First-principles data

[GGA-PBEsol] Ni4N (P-43m): volume = 10.3 A^3/atom
[SevenNet-0 (machine-learned potential)] YAgOS (R3m) (remark: without LO-TO splitting): highest optical phonon frequency at Γ = 323 cm-1
[GGA-PBE] ordered BaZr0.5Ti0.5O3 (P4/mmm), under 8 GPa pressure: theoretical minimum vertical band gap = 2.093 eV
[r²SCAN] AgCo2Ni (Pmm2), in the unit cell of RhCo2Ni: net spin moment = 1.09 μB/atom
[PET-OMat-S (machine-learned potential)] AgCuRu (P3m1) (remark: without LO-TO splitting): highest optical phonon frequency at Γ = 221 cm-1
[rSCAN] fcc Rh: elastic stiffness constant C44 = 196.5 GPa, VRH Poisson's ratio = 0.259, longitudinal wave speed cL in a polycrystal = 6.340 km s⁻¹, aggregate shear-wave velocity VS = 3.618 km s⁻¹, Debye temperature derived from elastic moduli = 499.8 K [expt.: C44 = 184.1 GPa (single crystal, 300 K), Poisson's ratio = 0.26 (fcc, 298 K, annealed), longitudinal speed of sound = 6190 m/s (fcc, 293 K), transverse speed of sound = 3.64 km/s, Debye temperature = 512 K (compiled low-temperature limit)]
[DFT-LDA] Cu2CoPtAl4 (Cmmm), +2% biaxial strain in the (100) plane: net spin moment = 0.02 μB/atom
[PET-MAD-S 1.6 (machine-learned potential)] B2 AuZn (Pm-3m), -2% biaxial strain in the (001) plane: volume = 15.6 A^3/atom [expt.: unstrained AuZn (Pm-3m): volume = 16.23 Å³/atom (diffraction)]
[PET-MAD-S 1.6 (machine-learned potential)] Cd3SeTe2 (P3m1), under 3 GPa pressure: lowest zone-centre optic mode frequency (negative when imaginary) = 23.06 cm-1
[GGA-PBEsol] PbCdSe2 (P3m1): enthalpy of formation = -0.43 eV per atom
[PET-OMat-S (machine-learned potential)] TiTaNb4N6 (P3m1), sheared by +4.5% between the [0001] and [1-100] axes: ΔE vs. the undeformed cell = 12.54 meV/atom, shear stress τ = 8.288 GPa
[GGA-PBEsol] ordered Ge0.125Si0.875C (Pm) (remark: doubtful): CBM effective mass = 0.32 m_e
[AM05] LuAuGe (P63mc), +0.75% uniaxial strain along [11-20] (remark: doubtful): density of states N(E) averaged over approximately EF ± 0.2 eV = 0.144 states/eV per atom
[GGA-PBEsol] ZrSnGe2O8 (Cmmm): static dielectric constant κ = 18.0
[PET-OMat-S+D3(BJ) (machine-learned potential)] GeSSe (P3m1): lowest zone-centre optic mode frequency (negative when imaginary) = 136.8 cm-1
[HSE06@PBE] AlSbO4 (P3121): theoretical minimum vertical band gap = 4.503 eV
[GGA-PBEsol] LaO (Fm-3m), in the unit cell of NdO: density of states N(E) averaged over approximately EF ± 0.2 eV = 0.476 states/eV per atom, mean Fermi velocity ⟨vF⟩ = 7.279 10⁵ m/s
[B3LYP] CsBa2PI2 (P-6m2), sheared by +1.12% between the [0001] and [11-20] axes: theoretical minimum vertical band gap = 2.388 eV
[r²SCAN+D3(BJ)] GaAlAs2 (P-4m2), -4.5% biaxial strain in the (001) plane: volume = 21.5 A^3/atom
[GGA-PBE] TaNbO5 (P21/m), -0.8% equibiaxial strain in (001): largest Nb–ligand distance in the first coordination shell = 2.240 Å, εzz (z normal to the (001) plane) = 0.682 %
[optB88-vdW] ScNbPTe2 (R3m): enthalpy of formation = -0.94 eV per atom
[EAM (force field)] TaW (Cmmm), +1.2% equibiaxial strain in (001) (remark: without LO-TO splitting): highest optical phonon frequency at Γ = 199 cm-1
[r²SCAN+D3(BJ)-ATM] diamond (C), +3% equibiaxial strain in (001): static dielectric constant κ = 5.9 [expt.: unstrained C (diamond, Fd-3m): static permittivity = 5.5]
[r²SCAN] SiGeP2O (P21), +1.5% biaxial strain in the (010) plane: reciprocal of the direction-averaged inverse hole effective mass = 0.857 m_e, ΔE vs. the undeformed cell = 2.914 meV/atom, average in-plane stress (tensile positive) = 1.743 GPa